First-principles data

Pb3GeO5 in P1, No. 1 by r²SCAN+rVV10 -> volume 17 Å³ per atom; vs experiment: Pb3GeO5 (P21): volume = 16.69 Å³/atom (diffraction)
sodium molybdenum sulfide (NaMoS2) in C2/c, No. 15 by r²SCAN -> formation energy -1.0 eV per atom
lithium thorium fluoride (LiThF5) in P2_12_12_1, No. 19 by r²SCAN -> formation energy -4.0 eV per atom
rubidium gold silicide (Rb3AuSi4) in Pmmn, No. 59 by HSE06 -> theoretical least direct gap 1.54 eV
K2FeIO6 in Fm-3m by r²SCAN+rVV10 -> largest atomic moment 3.85 μB, magnetisation 0.00 T, lead of parallel spins over the best other order -101 meV per magnetic atom
lutetium manganese oxide (Lu2MnO4) in Fd-3m, No. 227 by r²SCAN+U -> largest atomic moment 4.19 μB, magnetisation 0.00 T, lead of parallel spins over the best other order -3 meV per magnetic atom
potassium nickel cobalt fluoride (K2Ni2CoF9) in P4/nmm, No. 129 by r²SCAN+U -> largest atomic moment 3.06 μB, magnetisation 0.00 T, lead of parallel spins over the best other order -110 meV per magnetic atom
Mn2Fe2Se5 in C2 by r²SCAN -> formation energy -0.6 eV per atom